Q: What does HISS give for AgAuIn2Se4 (I-4)?
A: The volume is 27 Å³ per atom.

Task: estimate the HSE06+D3(BJ) result for BaSr3Te2Br4 (Pm).
Answer: volume 36 Å³ per atom

Q: What does GFN1-xTB (tight binding) give for SnGe3Si6 (I-4m2) (-2% uniaxial deformation along [110])?
A: The volume is 23 Å³ per atom.

Task: estimate the DFT-PBEsol result for lead sulfide (PbS) (P2_1/m) (external pressure of 1.5 GPa).
Answer: volume 27 Å³ per atom
In experiments on PbS (Fm-3m) at ambient pressure, the volume is 25.91 Å³/atom (150 K, diffraction).

Task: estimate the DFT-HSE06 result for LuScNb2O8 (Cm).
Answer: volume 14 Å³ per atom

Task: estimate the DFT-HSE06 result for TiCuAl6 (Fm-3m).
Answer: volume 15 Å³ per atom

Q: What does rev-vdW-DF2 give for 3R-tungsten disulfide (R3m) (+1.2% uniaxial deformation along [1-100])?
A: The volume is 18 Å³ per atom.
As measured, unstrained WS2 (R3m) has a volume of 17.74 Å³/atom (diffraction).

Task: estimate the DFT-r2SCAN result for yttrium(III) selenide (Y2Se3) (C2/m) ((001) biaxial strain, ε = -1.5%).
Answer: volume 28 Å³ per atom

Q: What does SevenNet-l3i5 (machine-learned potential) give for Mg4TaNbN6 (Cm) (external pressure of 5 GPa)?
A: The volume is 12 Å³ per atom.

Task: estimate the HISS result for Zr4RuCu (Cmmm) ((100) biaxial strain, ε = -0.5%).
Answer: volume 19 Å³ per atom

Task: estimate the DFT (LDA) result for HfPtNiGa (P-6m2).
Answer: volume 15 Å³ per atom

Q: What does DFT-HSE06 give for Ca2PdPtGa4Sn2 (Amm2)?
A: The volume is 21 Å³ per atom.